Simulation summary

We ran CHGNet 0.3.0 (machine-learned potential) on rock-salt NbC [Fm-3m] (remark: without LO-TO splitting) and found that its highest zone-center phonon is 96 cm-1. In experiments on it, the zone-centre TO phonon is 17 THz (zone-centre optical mode, TO and LO not distinguished). When Ag2PNS4 [Cm] is calculated with PBE+D3(BJ), the lattice constant a is 9.355 Å, the lattice constant b is 3.487 Å, the lattice constant c is 9.152 Å, the density is 4.339 g/cm³, the mean distance to the nearest neighbour is 2.031 Å and the β of the conventional cell is 94.32 °. We ran SCAN on ordered Sc0.2Ga0.4Al0.4N [R3m] (under 5 GPa) and found that its hole mass (harmonic mean over directions) is 0.661 m_e. We ran DFT-LDA on ScBiO3 [Cc] (remark: doubtful: it includes the strain energy of another functional's geometry) and found that its formation energy is -2.56 eV/atom. When GeBiSb3Te7 [P3m1] (+2% equibiaxial strain in (0001)) is calculated with rev-vdW-DF2, the lattice constant a is 4.411 Å, the lattice constant c is 23.23 Å, the density is 6.534 g/cm³, the mean distance to the nearest neighbour is 3.065 Å, the shortest distance from Te to its first shell of neighbours is 3.030 Å and the longest distance from Te to its first shell of neighbours is 3.279 Å. When YGa2Al3N6 [P3m1] is calculated with PET-OMAD-S (machine-learned potential), the formation energy is -1.10 eV/atom. We ran GGA-PBEsol on MoMnN2 [P-6m2] (under 3 GPa) and found that its lattice constant a is 2.808 Å, its lattice constant c is 10.48 Å, its density is 8.308 g/cm³ and its mean distance to the nearest neighbour is 2.062 Å. When Mg5S2Se2Te [I-4m2] is calculated with GGA-PBE, the formation energy is -1.22 eV/atom. When dyscrasite (Ag3Sb) [Pmm2] is calculated with GGA-PBEsol, the volume is 18.8 Å³/atom. When Ag3Sb (Pmm2) is measured, the volume is 18.93 Å³/atom (diffraction). When Bi2PbTe4 [I-4m2] (under 1.5 GPa) is calculated with MACE-MPA-0 (machine-learned potential), the volume is 35.4 Å³/atom. We ran r²SCAN on Hf2TiVO8 [Cm] and found that its lattice constant a is 12.63 Å, its lattice constant b is 3.857 Å, its lattice constant c is 6.736 Å, its density is 6.173 g/cm³, its mean distance to the nearest neighbour is 1.889 Å and its β of the conventional cell is 106.8 °. We ran MACE-MPA-0 (machine-learned potential) on AlIn2GaN2As2 [P2] (-0.8% uniaxial strain along [010]) and found that its volume is 18.8 Å³/atom.